Computed values

Compound; Symmetry; Case; Theory; Atomic volume [Å³ per atom]; observed
Cl6PtS2; P-1; -; r²SCAN+D4; 25; -
AlIn3Te6; Pm; -; r2SCAN; 43; -
AlCrNaO5; P2_1; non-spin-polarized; r²SCAN+U; 15; -
defect chalcopyrite cadmium aluminum selenide; -; -; HSE06; 26; volume = 25.20 Å³/atom (diffraction)
AgF6FeNa2; P2_1/c; -; r2SCAN; 13; -
F4HfSr; I4/mcm; -; r2SCAN; 16; -
AgCrP2S6 (silver chromium thiophosphate); P2/c; -; r2SCAN; 21; volume = 20.25 Å³/atom (293 K, diffraction)
vacancy-ordered double perovskite cesium tellurium iodide; -; -; PBE; 49; -